Simulation summary

* BaSr2SiO5 (space group Fmmm, no. 69): rigid-ion Morse (force field) Debye temperature from elastic wave velocities 346.9 K
* Zn3InGaS6 (space group R3m): DFT-PBEsol minimum optical phonon frequency ω_min at the Γ point (imaginary modes negative) 36.21 cm^-1
* Hf4AsC2S (space group P-6m2, no. 187), with the lattice vectors of Hf4AuC2S: WC DOS near EF (about ±0.2 eV) 0.299 states/eV per atom
* Na4AuI2Cl (space group P2/m): MACE-MPA-0+D3(BJ) (machine-learned potential) bulk elastic modulus 20 GPa
* MgYNi2Si2 (space group P-3m1, no. 164): MS-PBEl DOS near EF (about ±0.2 eV) 0.474 states/eV per atom
* HfCu2 (space group P6/mmm, no. 191): DFT-PBEsol formation enthalpy -0.16 eV atom⁻¹
* ordered Zr0.5Ti0.5Br4 (space group P2, no. 3): r2SCAN+D3(BJ) (remark: without LO-TO splitting) highest Γ-point phonon frequency 340 cm^-1
* Cr4NiGaS8 (space group F-43m, no. 216): DFT-PBEsol C44 14.65 GPa, maximum local spin moment 2.584 Bohr magnetons, Voigt-Reuss-Hill Poisson ratio ν_VRH 0.402, longitudinal acoustic velocity (polycrystalline average) 5.358 km s⁻¹, isotropic aggregate VS 2.172 km s⁻¹, Debye temperature from elastic wave velocities 288.2 K
* TiRhP (space group F-43m, no. 216): DFT-r2SCAN crystallographic density Dx 6.422 g/cm³, mean nearest-neighbor separation 2.480 Å, cell length a 5.728 Å, average nearest-neighbor distance at the 4-coordinate P site 2.480 Å
* 3R-silver aluminium oxide, at 3 GPa: LC-ωPBE calculated direct band gap 9.089 eV
* MoPt2-type VPt2, -2.25% (010) biaxial strain: r2SCAN+SOC DOS near EF (about ±0.2 eV) 0.634 states/eV per atom, Fermi-surface average of vF 4.953 10⁵ m/s, elastic strain energy 16.21 meV atom⁻¹, average in-plane stress (tensile positive) -8.393 GPa
* alpha-quartz SiO2 (space group P3221), -2% biaxial strain in the (0001) plane: non-SCC DFTB (tight binding) elastic strain energy 2.455 meV atom⁻¹, average in-plane stress (tensile positive) -1.670 GPa
* Hf2ZrSSe5 (space group P3m1, no. 156): OFR2 calculated bandgap 0.51 eV
* MgPbSe2 (space group Pmn21): DFT-r2SCAN effective mass of electrons 0.48 m₀
* MgAl2GeN4 (space group I-42m): DFT-PBEsol C33 234.2 GPa, C44 154.9 GPa, Voigt-Reuss-Hill Poisson ratio ν_VRH 0.268, longitudinal acoustic velocity (polycrystalline average) 8.979 km s⁻¹, isotropic aggregate VS 5.056 km s⁻¹, Debye temperature from elastic wave velocities 750.6 K
* cubic perovskite CsHgF3, -2.4% (111) biaxial strain: GW (G₀W₀@PBE) calculated bandgap 2.42 eV
* SiH3Cl (silyl chloride) (space group Pmn21, no. 31): r2SCAN+D3(BJ) V/N 15.5 A^3/atom
* In5AlAs6 (space group Pmm2, no. 25): PET-OMAD-S (machine-learned potential) Debye temperature from elastic wave velocities 244.7 K
* Sr2WMoO8 (space group I-4, no. 82): DFT-PBEsol εs 9.7
* C40 chromium disilicide (space group P6222, no. 180), -1% (0001) biaxial strain: revM11 calculated direct band gap 6.315 eV; vs experiment: unstrained CrSi2 (P6222): smallest direct gap 0.67 eV (optical absorption)
* B4PAsSb2 (space group Pmm2, no. 25): MS1 V/N 15.3 A^3/atom
* α-ThSi2-type lanthanum digermanide, under uniaxial strain of +1.5% in the [001] direction: MN15-L (remark: doubtful) DOS near EF (about ±0.2 eV) 0.351 states/eV per atom
* AuB3 (space group P-6m2, no. 187): r2SCAN+SOC DOS near EF (about ±0.2 eV) 0.046 states/eV per atom
* LiInO2 (lithium indate) (space group R3m, no. 160): DFT-PBEsol (remark: doubtful) harmonic average of the effective mass of holes over crystal directions 1.096 m₀
* RbCa2O6At (space group R-3, no. 148): r2SCAN+D3(BJ)-ATM V/N 16.6 A^3/atom
* MgScTi2N (space group P4/mmm, no. 123): optB88-vdW formation enthalpy -0.84 eV atom⁻¹
* ScSeCl (space group Pmmn): rVV10 maximum zone-centre vibrational frequency of the computational cell 306.7 cm^-1
* Pd2PtSn (space group P4/mmm, no. 123), -3% (001) biaxial strain: MACE-MPA-0 (machine-learned potential) V/N 16.3 A^3/atom
* alpha-titanium nitride bromide (space group Pmmn, no. 59): r2SCAN+D3(BJ) (remark: without LO-TO splitting) highest Γ-point phonon frequency 664 cm^-1
* ScS (scandium monosulphide) (space group P63/mmc, no. 194): DFT-PBEsol V/N 17.4 A^3/atom; vs experiment: ScS (Fm-3m): volume 17.23 Å³/atom (diffraction)
* RuPdGa2 (space group Fm-3m): DFT-PBEsol minimum optical phonon frequency ω_min at the Γ point (imaginary modes negative) 162.1 cm^-1, λe-ph 0.330, electron mean free path at 300 K 11.06 nm
* spinel cadmium aluminum oxide (space group Fd-3m, no. 227): DFT-PBEsol formation enthalpy -2.51 eV atom⁻¹; vs experiment: formation enthalpy -1917 kJ/mol (298 K, Kubaschewski's thermochemical tables)